{"compound": "(100) orthorhombic V₂RuCoGe₂ surface", "space_group": "Pmn2₁", "system": "film thickness 5.7 Å", "method": "LDA", "computed energy band gap [eV]": 0.0}
{"compound": "Ga2TeS", "system": "sheet", "method": "HSE06@PBE", "computed energy band gap [eV]": 2.2}
{"compound": "MgSiO3", "space_group": "C2/m", "method": "revPBE", "computed energy band gap [eV]": 4.6, "lab value": "MgSiO3 (enstatite, Pbca): band gap 8.8 eV (300 K, normal-incidence specular reflectance)"}
{"compound": "HfS2", "space_group": "I-42d", "system": "(110) surface, 7.8 Å film", "method": "r2SCAN", "remark": "doubtful: the cells may differ in a second way, such as a distortion that only some of them made, so their differences needn't come from the stated change", "computed energy band gap [eV]": 2.1, "lab value": "bulk HfS2 (1T octahedral layered, P-3m1): band gap 1.96 eV"}